When a neutral Se vacancy (3-fold site) in Rh6LaSe8 (space group R-3) (relative to the pure elements, supercell of 30 atoms) is calculated with HSE (remark: doubtful: it includes the strain energy of another functional's geometry), the formation energy is 2.46 eV. We ran HSE on the (10-10) surface of CuS2 (space group R-3m) (film thickness 8.4 Å) (remark: doubtful: it includes the strain energy of another functional's geometry) and found that its surface energy is 0.23 J/m2. When a neutral Mo-on-W antisite in WMoAs2Br2 (space group P3m1) (24-atom cell) is calculated with r2SCAN+D3(BJ), the mean outward shift of the defect site's first shell of neighbours is 0.000 Å and the largest shift of a host atom is 0.015 Å. We ran DFT-LDA on the (110) surface of Hg2SeTe (space group I-42d) (6.7 Å film) and found that its ionization energy is 5.30 eV. We ran r²SCAN on Pd2Ge (space group P31m) and found that its density of states within about 0.4 eV of the Fermi level is 0.239 states/eV per atom. In the lab, undoped Ga0.25Al0.75As (alloy, F-43m) shows a band gap of 2.0 eV (300 K, indirect, Schottky barrier photoresponse). We ran HSE on Sn incorporated on the Ga sublattice (site 2 of 2) in Al3GaAs4 (space group P3m1) (dopant: Sn, 25%) and found that its computed widest gap near the Fermi level is 0.267 eV, its computed gap between filled and empty levels is 0.089 eV, its net spin moment of the cell is 1 μB and its largest spin moment on one atom is 0.198 μB. When the (001) surface of CuAuSeS3 (space group P21/m) (film thickness 7.6 Å) is calculated with HSE03+SOC, the computed band gap is 1.32 eV. When Nb incorporated on the Te sublattice (site 1 of 2) in AgYTe2O8 (space group I-4) (1 out of 8) is calculated with r²SCAN, the substitution energy is -5.93 eV. When Al incorporated on the Co sublattice in Ni3CoGe2Si2 (space group Amm2) (1 out of 4) is calculated with N12, the density of states within about 0.4 eV of the Fermi level is 0.340 states/eV per atom. When Sc4BiTeS2 (space group Pmmm) is calculated with GGA-PBEsol, the volume is 21.6 Å³/atom. We ran MACE-MPA-0 (machine-learned potential) on Y3Se2S2 (space group C2/m) and found that its volume is 25.9 Å³/atom. When undoped MoMgO4 (C2/m) is measured, the band gap is 4.97 eV (single crystal, optical absorption edge). When Pb incorporated on the Mo sublattice in wolframite-type MoMgO4 (1 out of 4) is calculated with r2SCAN+rVV10, the computed widest gap near the Fermi level is 1.848 eV and the computed gap between filled and empty levels is 0.626 eV. When In2CuAgS4 (space group I-42m) is calculated with r²SCAN, the formation energy is -0.61 eV/atom. We ran r2SCAN+rVV10+SOC on a Pb substitutional (site 1 of 2) in Ge (space group P43212) (1 out of 48) (remark: doubtful: it includes the strain energy of another functional's geometry) and found that its substitution energy is 0.90 eV. We ran r²SCAN on the (001) surface of CdGeO3 (space group C2/c) (film thickness 5.3 Å) and found that its ionization energy is 6.32 eV. We ran DFT-LDA on a slab model of the (010) surface of InCaBr3 (around 14 angstroms thick, outermost indium swapped out for silver) and found that its computed band gap is 2.77 eV. We ran r2SCAN+SOC on a neutral S vacancy (site 1 of 3) in a sheet of PtHf2S3Se3 (relative to the pure elements, supercell of 27 atoms) (remark: doubtful: it includes the strain energy of another functional's geometry) and found that its formation energy is 2.02 eV. We ran HSEsol on PrTeCl (space group P4/nmm) and found that its largest spin moment on one atom is 1.923 μB. When Bi2S2Te (space group C2/m) is calculated with HSE06+D3, the lattice constant a is 7.166 Å, the lattice constant b is 4.138 Å, the lattice constant c is 10.13 Å, the density is 6.935 g/cm³, the mean distance to the nearest neighbour is 2.829 Å and the mean distance from S to its 3 nearest neighbours is 2.733 Å. When the (010) surface of Sc3Co2Si4 (space group C2/m) (3.9 Å film) is calculated with MACE-MPA-0 (machine-learned potential), the surface energy is 1.76 J/m2. We ran r2SCAN+rVV10 on Pd4WV (space group P4/mmm) and found that its density of states within about 0.2 eV of the Fermi level is 0.835 states/eV per atom. We ran HSE on Zn2MgS2Se (space group Imm2) and found that its lattice constant a is 3.943 Å, its lattice constant b is 3.961 Å, its lattice constant c is 16.84 Å, its density is 3.764 g/cm³, its mean distance to the nearest neighbour is 2.397 Å and its shortest distance between two atoms is 2.370 Å. We ran HSE06+D3(BJ) on Mo3S3Se2Te (space group P1) and found that its computed widest gap near the Fermi level is 1.321 eV and its computed gap between filled and empty levels is 1.321 eV. We ran TM on ZnLiIrMg (space group F222) and found that its volume is 13.9 Å³/atom. We ran r2SCAN+SOC on the (110) surface of AuNb8 (space group I4/mmm) (film thickness 20.5 Å) and found that its work function is 4.51 eV. We ran r2SCAN+D3(BJ) on a neutral Pd vacancy in InPd2Sr (space group R-3m) (simulation box of 32 atoms) and found that its density of states within about 0.4 eV of the Fermi level is 0.456 states/eV per atom. When the (100) surface of Al4InN5 (space group I-4) (film thickness 3.5 Å) is calculated with r²SCAN, the electron affinity is 5.16 eV. When a slab model of the (001) surface of BiZrSc (thickness: approx. 8 Å, indexing: ordered cell, substitution: Li for outermost Sc) is calculated with GGA-PBEsol, the mean distance to the nearest neighbour is 2.994 Å, the height between the outermost atoms is 4.940 Å and the distance from a replaced site to the nearest atom of the rest of the film is 2.997 Å. When NiRu2 (space group Cmcm) is calculated with rVV10, the computed band gap is 0.00 eV. We ran r2SCANh on Al4Ga4PAs7 (space group R3) and found that its computed widest gap near the Fermi level is 0.764 eV and its computed gap between filled and empty levels is 0.764 eV. When AgHg2AlTe4 (space group I-42m) is calculated with GGA-PBEsol, the elastic constant C44 is 22.36 GPa, the Poisson's ratio (Hill average) is 0.345, the longitudinal speed of sound in a polycrystal is 3.144 km/s, the transverse speed of sound in a polycrystal is 1.530 km/s and the elastic Debye temperature is 160.9 K. When a neutral Al vacancy in Zn3Al (space group I4/mmm) (32-atom cell) is calculated with HSE, the density of states within about 0.4 eV of the Fermi level is 0.284 states/eV per atom.